compound & symmetry & system & theory & remark & result & experimental value \\
\hline
orthorhombic Nb2CN & No. 44 & +3% biaxial strain in the (010) plane & GGA-PBE & - & volume 11.8 Å³ per atom & - \\
Fe2AlB2 MAB phase & - & - & SevenNet-l3i5 (machine-learned potential) & - & formation energy -0.44 eV per atom & - \\
hexagonal TiSiC2 & No. 186 & at 4 GPa & GGA-PBE & without LO-TO splitting & highest zone-center phonon 799 cm⁻¹ & - \\
B2 LuAu & Pm-3m & +2% biaxial strain in the (001) plane & LAK & - & mean Fermi velocity 7.729 10⁵ m/s; mean in-plane stress, positive in tension 2.128 GPa & - \\
cubic elpasolite Cs2NaFeF6 & - & - & BLYP & - & magnetic moment 0.50 μB per atom & - \\
cubic Te (tellurium) & No. 221 & at 3 GPa & r²SCAN & - & theoretical band gap 0.00 eV & Te (trigonal) at ambient pressure: band gap 0.32 eV (low (cryogenic) temperature) \\
Sr2SnS4 & Ama2 & - & PET-OMAD-S (machine-learned potential) & - & volume 26.2 Å³ per atom & volume 26.61 Å³/atom (diffraction) \\
trigonal Ge2SbScTe5 & No. 156 & - & LDA & - & volume 27.2 Å³ per atom & - \\
monoclinic PbGe2SiO8 & No. 5 & +1% uniaxial strain along [100] & GGA-PBE & - & longest distance from Si to its first shell of neighbours 1.649 Å; mean transverse strain -0.183 % & - \\
trigonal CdMgSSe & No. 156 & - & PET-OMAD-S (machine-learned potential) & - & volume 25.4 Å³ per atom & - \\
cubic Sn3N4 (tin nitride) & No. 220 & - & LDA & - & volume 14.2 Å³ per atom & - \\
rhombohedral Ba3ScCoO6 & No. 167 & - & PBE+U & - & magnetic moment 0.00 μB per atom & - \\
WReS4 & - & ultrathin sheet, +0.5% biaxial strain in its plane & SevenNet-0 (machine-learned potential) & - & energy relative to the unstrained cell 0.671 meV/atom; mean in-plane stress, positive in tension 0.737 N/m & - \\
wurtzite magnesium oxide & - & on the lattice of ZnO & r²SCAN & - & hole mass (harmonic mean over directions) 1.145 m_e & - \\
orthorhombic PbZrO3 (lead zirconate) & No. 38 & -1% uniaxial strain along [010] & r²SCAN & - & volume 14.6 Å³ per atom & unstrained PbZrO3 (Amm2): volume 14.36 Å³/atom (diffraction) \\
w-boron nitride & - & -1% uniaxial strain along [0001] & GGA-PBE & - & theoretical smallest direct gap 8.353 eV & BN (hexagonal (layered), P63/mmc): smallest direct gap 6.42 eV (film, 300 K, photocurrent excitation spectroscopy) \\
monoclinic CaZn3O4 & No. 12 & - & SevenNet-l3i5 (machine-learned potential) & without LO-TO splitting & highest zone-center phonon 491 cm⁻¹ & - \\
alumotantite (aluminum tantalate) & - & +1% biaxial strain in the (001) plane, other dimensions held & HSE06 & - & theoretical band gap 4.87 eV & - \\
monoclinic Cd4SeSTe2 & No. 6 & +2.4% biaxial strain in the (001) plane & PET-OMat-S (machine-learned potential) & - & volume 32.8 Å³ per atom & - \\
tetragonal VHfZrNbO8 & No. 82 & at 1.5 GPa & MACE-MPA-0 (machine-learned potential) & - & volume 11.1 Å³ per atom & - \\
sulvanite-type copper tantalum sulfide & - & - & GGA-PBE & - & electron effective mass 1.30 electron masses & - \\
tetragonal KLiSnN2 & No. 115 & +1% biaxial strain in the (100) plane, other dimensions held & GGA-PBEsol & - & theoretical band gap 0.52 eV & - \\
orthorhombic In3GaSe4 & No. 65 & +1.5% uniaxial strain along [001] & rev-vdW-DF2 & - & density of states within about 0.2 eV of the Fermi level 0.380 states/eV per atom & - \\
tetragonal MnGa2S4 (manganese thiogallate) & No. 82 & - & GGA-PBEsol & - & lattice constant a 5.365 Å; lattice constant c 10.32 Å; density 3.607 g/cm³; mean distance to the nearest neighbour 2.315 Å & a = 5.46 Å (single crystal, X-ray diffraction); MnGa2S4 (α, C2/c): density 3.6 g/cm³ (X-ray density) \\